Simulation summary

crystal  symmetry  case  functional  remark  result  measured
CsTlClI  P4mm  (110) surface plane, 7.0 Å thick  DFT-PBE  -  surface energy 0.1 J/m²  -
ZrSSe  P3m1  -  HSE06@PBE  -  calculated band gap 1.3 eV  ZrSSe (P-3m1): band gap = 1.46 eV (single crystal, n-type, approximate)
Ti3CN2  P-3m1  -  DFT (LDA)  doubtful: it includes the strain energy of another functional's geometry  formation energy -2.0 eV per atom  -
KBiO3  R-3c  (11-20) surface, 6.0 Å film  DFT-PBE  -  electron affinity 5.5 eV  -
vacancy-ordered double perovskite K2PtBr6  -  (111) surface plane, 17.3 Å thick  DFT-PBE  -  electron affinity 5.0 eV  -
Cs3KNa4Se4  P-43m  -  PET-OMAD-S (machine-learned potential)  -  volume 37 Å³ per atom  -
rutile GeO2  P42/mnm  F_i[0] defect, calculated in a cell of 24 atoms  DFT-PBE  -  net spin moment of the cell 1 μB; largest spin moment on one atom 0.552 μB  -
cubic ReO3  -  -  rev-vdW-DF2  doubtful  density of states within about 0.4 eV of the Fermi level 0.276 states/eV per atom  -
Al2Ga2P3As  Amm2  -  DFT-r2SCAN  doubtful: it includes the strain energy of another functional's geometry  energy of mixing from Ga4P3As and Al4P3As in the Amm2 structure 3.666 meV/atom  -
ZrC  P63/mmc  -  DFT-PBEsol  -  shear modulus (Hill average) 142.4 GPa; Young's modulus (Hill average) 355.2 GPa; elastic constant C11 411.6 GPa; elastic constant C12 127.5 GPa; elastic constant C13 170.5 GPa; elastic constant C33 347.8 GPa  ZrC (Fm-3m): Young's modulus = 402 GPa (nanoindentation); ZrC (cubic, Fm-3m): shear modulus = 170 GPa (293 K, polycrystal average from single-crystal data)
VSe2  P-3m1  sheet, N = 4 layers  vdW-DF-cx  -  calculated band gap 0.0 eV  -
TiVS2  -  (010) film, approximately 12 Å thick, indexed in the ordered unit cell, with Hf on the outermost Ti sites  LDA (VWN)  -  density of states within about 0.2 eV of the Fermi level 0.676 states/eV per atom  -
Na2TaNbO6  C2  Hg substituting for Na (site 2 of 2), 25% Hg  DFT-PBE  -  lattice constant a 5.259 Å; lattice constant b 9.732 Å; lattice constant c 5.814 Å; mean distance from the doped site to its 7 nearest neighbours 2.732 Å; change in volume per atom 5.470 %  -
Hf4CN  Cmmm  (010) surface plane, 7.6 Å thick  DFT-PBE  -  work function 3.5 eV  -
Pt3S3Te2Se  -  sheet  LDA+SOC  doubtful: it includes the strain energy of another functional's geometry  formation energy -0.3 eV per atom  -
CaZn2AsBi  P3m1  -  optB88-vdW  -  density of states within about 0.4 eV of the Fermi level 0.086 states/eV per atom  -
W3S5Te  -  neutral W vacancy (next to 6 S) in a sheet, 27-atom cell, from the pure elements  PET-OMat-S (machine-learned potential)  -  formation energy 5.5 eV  -
ScAl3O6  P-3m1  -  B3LYP  -  calculated widest gap near the Fermi level 6.324 eV; calculated gap between filled and empty levels 6.324 eV  -
Ni2SiO4  Fd-3m  Sb substituting for Si, 1 in 4  DFT (LDA)  doubtful: the moment doesn't fit the electron count, so bands are partly filled on this k-mesh  net spin moment of the cell 15.12 μB; largest spin moment on one atom 1.487 μB  -
Li2O  Fm-3m  (111) surface, 10.7 Å film  DFT-PBE  -  electron affinity 1.0 eV  -
ordered In0.5Ga0.5N  R-3m  (010) surface plane, 9.5 Å thick  DFT-PBEsol  -  work function 4.7 eV  -
Mg2CdZnO4  R-3m  (11-20) surface plane, 7.7 Å thick  DFT-PBEsol  -  ionization energy 4.7 eV  -
GaAl2As3  P3m1  (11-20) surface plane, 6.0 Å thick  DFT-PBE  -  ionization energy 5.2 eV  -
ordered Mg0.25Cd0.75  Pm-3m  (111) surface plane, 5.1 Å thick  DFT-PBE  -  work function 4.0 eV  -